Simulation summary

IrAuRuAl [#47], under 9 GPa | PBEsol | volume 13.9 Å³ per atom
Co2Ag3Cu11 [#156], under uniaxial strain of -1.6% in the [0001] direction | EAM (force field) | volume 13.0 Å³ per atom
MgZnW2O8 [P2], +1% biaxial strain in the (001) plane | PBE | volume 11.5 Å³ per atom
wurtzite AlAs [P63mc] | r2SCAN | volume 22.9 Å³ per atom [measured: AlAs (F-43m): volume = 22.67 Å³/atom (diffraction)]
AgBiNb2O7 [I-4m2], at 2.5 GPa | PET-MAD-S 1.6+D3(BJ) (machine-learned potential) | volume 14.0 Å³ per atom
TaNbS2Te2 [#187], +1.5% biaxial strain parallel to (0001) | PBE+D3(BJ) | volume 21.5 Å³ per atom
Fe5Ni2Pt [#6], under 6 GPa | PBEsol | volume 11.3 Å³ per atom
Sr2TiSnO6 [P4/mmm] | MACE-MPA-0 (machine-learned potential) | volume 13.0 Å³ per atom
MgMn3F8 [#71] | MACE-MPA-0 (machine-learned potential) | volume 13.4 Å³ per atom
TiGeSi [#22], under uniaxial strain of -3% in the [001] direction | PET-OMat-S (machine-learned potential) | volume 14.9 Å³ per atom
Sr2AlSbO6 [#225], under uniaxial strain of +0.75% in the [110] direction | LAK | volume 12.0 Å³ per atom
tungsten sulfoselenide [#164] | GFN1-xTB (tight binding) (remark: doubtful: it relaxed to a cell whose proportions differ from the given one's by over 8%) | volume 17.9 Å³ per atom
IrNiCu [#156] | PBE | volume 12.8 Å³ per atom
RbCd4P3 [#166] | PBEsol | volume 24.5 Å³ per atom
ordered Co2In0.5Ga0.5 [#187] | LDA | volume 12.0 Å³ per atom
fluorite-type CoSi2 [Fm-3m], -1.5% biaxial strain in the (001) plane | GFN1-xTB (tight binding) | volume 13.6 Å³ per atom [measured: unstrained CoSi2 (Fm-3m): volume = 12.87 Å³/atom (diffraction)]
Cu3PTe4 [#121], +1% biaxial strain parallel to (100) | MACE-MPA-0 (machine-learned potential) | volume 26.5 Å³ per atom
Ge5C [#189] | MACE-MPA-0 (machine-learned potential) | volume 19.2 Å³ per atom
GaAlO3 [#148] | MACE-MPA-0 (machine-learned potential) | volume 9.3 Å³ per atom
TiNiSi4 [#13], under 2.5 GPa | PBEsol | volume 12.8 Å³ per atom
Ga4PAs3 [Amm2], -3% biaxial strain in the (001) plane | GFN1-xTB (tight binding) | volume 22.9 Å³ per atom
WMoS4 [P-6m2], +0.75% biaxial strain in the (0001) plane | PBE+D3(BJ) | volume 17.6 Å³ per atom
FeCoNi2 [#164] | PBE | volume 11.1 Å³ per atom
cubic cobalt monogermanide, under 6 GPa | PBEsol | volume 11.5 Å³ per atom